* Cu2PI (P-6m2): PBE+D3(BJ) lattice constant a 4.063 Å, lattice constant c 18.59 Å, density 5.342 g/cm³, mean distance to the nearest neighbour 2.392 Å, shortest distance from Cu to its first shell of neighbours 2.281 Å, longest distance from Cu to its first shell of neighbours 2.702 Å
* Cs5RbBr6 (P2/m): WC bulk modulus 18 GPa
* SnCdGe2O7 (C2): r²SCAN energy of formation -1.77 eV per atom
* Mg2SiO4 (I4/mmm): GW (G0W0@PBE) calculated band gap 5.78 eV [measured: Mg2SiO4 (forsterite, Pnma): optical gap 7.5 eV (single crystal, onset of absorption, possibly excitonic, band gap may be higher, optical transmission)]
* SnSSe, sheet: HSE electron affinity 4.86 eV
* MoCrN2 (Cm): r²SCAN density of states within about 0.4 eV of the Fermi level 0.488 states/eV per atom
* Nb2PdS3Se3 (Cm), under uniaxial strain of +0.8% in the [010] direction: PBE+D3(BJ) longest distance from Se to its first shell of neighbours 2.734 Å, mean transverse strain -0.141 %
* ZnSr2N2 (I4/mmm): DFT-LDA (remark: doubtful) hole mass (harmonic mean over directions) 0.744 m_e
* 3C-SiC (F-43m), under uniaxial strain of +2.4% in the [001] direction: Tersoff (force field) energy relative to the unstrained cell 6.623 meV/atom, uniaxial stress, positive in tension 9.043 GPa
* NaMgF3 (Pnma): GGA-PBEsol energy of formation -3.26 eV per atom [measured: formation enthalpy -1702 kJ/mol (powder, 298 K, precipitation calorimetry)]
* In4FeMnO8 (F-43m): PW91 (remark: not the ground state) largest spin moment on one atom 4.575 μB
* YScFe2O6 (P-3m1): MACE-MPA-0 (machine-learned potential) elastic constant C44 89.32 GPa
* WO3 (P4/nmm): GGA-PBEsol (remark: doubtful: it includes the strain energy of another functional's geometry) energy relative to the P21/c structure 3.57 meV/atom
* Zn2Pt (Fm-3m): GGA-PBEsol energy of formation -0.27 eV per atom
* ZrHf3O8 (P1): SevenNet-0 (machine-learned potential) energy of formation -3.54 eV per atom
* NiCoFe (P3m1): PET-OMat-S (machine-learned potential) lowest optical phonon at the zone centre (negative if imaginary) 100.2 cm⁻¹